formula, space group, system, functional, volume [Å³ per atom], experiment
tungsten hemiboride (W2B), "I4/mcm, No. 140", at p = 9 GPa, r2SCAN+SOC, 12.0, W2B (I4/mcm) at ambient pressure: volume = 12.26 Å³/atom (diffraction)
ordered Ba0.5Sr0.5Ni3, "R-3m, No. 166", at p = 4 GPa, r²SCAN, 17.7, -